Calculated properties

CrTiCO (space group Cm) by PBEsol => DOS within ~0.4 eV of EF 0.620 states/eV per atom
tetragonal Ta₃VS₁₀ (space group P4mm, no. 99), at 1 GPa by vdW-DF-cx => DOS within ~0.4 eV of EF 0.496 states/eV per atom, spin polarisation near the Fermi level 12.40 %
trigonal HfMo₅CN₅ (space group P3m1, no. 156), -0.75% biaxial strain in the (0001) plane by PBEsol => DOS within ~0.4 eV of EF 0.408 states/eV per atom
monoclinic Ni₂GeSi (space group P2₁/m, no. 11), -1% biaxial strain in the (001) plane by PBEsol => DOS within ~0.4 eV of EF 0.293 states/eV per atom, elastic strain energy 2.566 meV/atom, average in-plane normal stress (+ tensile, − compressive) -2.951 GPa
hexagonal Mg₁₄ZnSb (space group P-6m2, no. 187) by r2SCAN+rVV10 => DOS within ~0.4 eV of EF 0.363 states/eV per atom
monoclinic CoNi₄Si₁₀ (space group C2/m, no. 12), +1% biaxial strain in the (001) plane by PBEsol => DOS within ~0.4 eV of EF 0.224 states/eV per atom, elastic strain energy 1.661 meV/atom, average in-plane normal stress (+ tensile, − compressive) 2.295 GPa
MoSi3C4 (space group Cm), -3% uniaxial strain along [001], other dimensions held by GFN1-xTB (tight binding) (remark: doubtful: the average over energy may be far from the value at the Fermi level itself, and can even change the other way) => DOS within ~0.4 eV of EF 0.210 states/eV per atom
trigonal W₂MoReS₈ (space group P3m1, no. 156), +4.5% shear strain between [1-100] and [0001] by GFN1-xTB (tight binding) (remark: doubtful: it relaxed to a cell whose proportions differ from the given one's by over 8%) => DOS within ~0.4 eV of EF 0.239 states/eV per atom, elastic strain energy 0.799 meV/atom, shearing stress 0.292 GPa
HfSeTe (space group C2/m), Cm order with 58% unlike pairs by r2SCAN => DOS within ~0.4 eV of EF 0.121 states/eV per atom
trigonal TaNb₄CrN₆ (space group P3m1, no. 156), +0.8% uniaxial strain along [11-20] by vdW-DF-cx => DOS within ~0.4 eV of EF 0.300 states/eV per atom, elastic strain energy 1.095 meV/atom, longitudinal stress in uniaxial tension (+) or compression (−) 4.165 GPa
orthorhombic WMo₃N₄ (space group Cmce, no. 64) by LDA (VWN) (remark: doubtful: the cells may differ in a second way, such as a distortion that only some of them made, so their differences needn't come from the stated change) => DOS within ~0.4 eV of EF 0.472 states/eV per atom
NbW2MoSi8 (space group P2/m), +1.5% biaxial strain in the (010) plane by LDA => DOS within ~0.4 eV of EF 0.215 states/eV per atom, average in-plane normal stress (+ tensile, − compressive) 6.127 GPa
W2TiSnS8 (space group P-6m2) by GFN1-xTB (tight binding) (remark: doubtful: it relaxed to a cell whose proportions differ from the given one's by over 8%) => DOS within ~0.4 eV of EF 0.305 states/eV per atom
orthorhombic Ag₂Nb₃S₆Te (space group Amm2, no. 38) by PBEsol => DOS within ~0.4 eV of EF 0.384 states/eV per atom
rhombohedral VNbC₂ (space group R-3m, no. 166) by PBEsol => DOS within ~0.4 eV of EF 0.439 states/eV per atom
orthorhombic CaCeCuO₄ (space group Aem2, no. 39) by SCAN => DOS within ~0.4 eV of EF 0.339 states/eV per atom
MoReS3Se (space group P3m1) by r2SCAN+D3(BJ)-ATM => DOS within ~0.4 eV of EF 0.392 states/eV per atom, spin polarisation near the Fermi level 26.34 %, maximum site-projected spin moment 0.478 μ_B
CuO (space group R-3m), on the lattice of NiO by LDA => DOS within ~0.4 eV of EF 0.640 states/eV per atom, highest Γ-point phonon frequency of the simulation cell 467.1 cm-1
hexagonal Pt₇Si₄ (space group P-6m2, no. 187) by PBE => DOS within ~0.4 eV of EF 0.398 states/eV per atom
tetragonal Ta₂Nb₂CuAgAl₁₀ (space group I4/mmm, no. 139) by PBE (remark: doubtful: the average over energy may be far from the value at the Fermi level itself, and can even change the other way) => DOS within ~0.4 eV of EF 0.553 states/eV per atom
spinel CuRh₄FeS₈ (space group F-43m, no. 216) by LDA => DOS within ~0.4 eV of EF 0.485 states/eV per atom, spin polarisation near the Fermi level -7.76 %, maximum site-projected spin moment 2.623 μ_B
orthorhombic WMo₂VS₈ (space group Pmm2, no. 25), +3% biaxial strain in the (001) plane by LDA => DOS within ~0.4 eV of EF 0.248 states/eV per atom
Co3NiSi8 (space group R-3m), +0.5% uniaxial strain along [11-20] by PBE => DOS within ~0.4 eV of EF 0.279 states/eV per atom, elastic strain energy 0.182 meV/atom, longitudinal stress in uniaxial tension (+) or compression (−) 0.963 GPa
monoclinic FeNiO₂ (space group C2/m, no. 12), +1% uniaxial strain along [010] by PBEsol (remark: doubtful: the average over energy may be far from the value at the Fermi level itself, and can even change the other way) => DOS within ~0.4 eV of EF 0.749 states/eV per atom
monoclinic HfVO₄ (space group Pc, no. 7), -3% biaxial strain in the (001) plane, other dimensions held by PBEsol => DOS within ~0.4 eV of EF 0.339 states/eV per atom, spin polarisation near the Fermi level 92.80 %, maximum site-projected spin moment 0.966 μ_B, elastic strain energy 31.70 meV/atom, average in-plane normal stress (+ tensile, − compressive) -16.71 GPa
InAg3O2 (space group Cmme), at 2 GPa by PBEsol => DOS within ~0.4 eV of EF 0.176 states/eV per atom
zeta phase FeZn₁₃ by PBE => DOS within ~0.4 eV of EF 0.312 states/eV per atom, spin polarisation near the Fermi level -14.34 %, maximum site-projected spin moment 0.831 μ_B
tetragonal RuCo₂PdSi₈ (space group P4/mmm, no. 123), at 8 GPa by PBE => DOS within ~0.4 eV of EF 0.311 states/eV per atom
CuAu-I-type platinum manganese, +2% biaxial strain in the (001) plane by PBEsol (remark: doubtful: the run may have ended in a false, metastable or unconverged electronic or spin state) => DOS within ~0.4 eV of EF 0.549 states/eV per atom, highest Γ-point phonon frequency of the simulation cell 232.0 cm-1, maximum site-projected spin moment 3.528 μ_B, elastic strain energy 7.046 meV/atom, average in-plane normal stress (+ tensile, − compressive) 4.026 GPa [experiment: unstrained MnPt (P4/mmm): ordered moment 4.3 μB (for Mn, at room temperature)]
rhombohedral Zr₃Si₄C₃Ge₄ (space group R3m, no. 160) by r2SCAN+rVV10 => DOS within ~0.4 eV of EF 0.403 states/eV per atom
Mg2Mn3AlS8 (space group R-3m) by PBEsol (remark: doubtful) => DOS within ~0.4 eV of EF 0.599 states/eV per atom, spin polarisation near the Fermi level -61.02 %
monoclinic Nb₂WMoS₈ (space group Cm, no. 8), -4.5% uniaxial strain along [001] by LDA (remark: doubtful) => DOS within ~0.4 eV of EF 0.454 states/eV per atom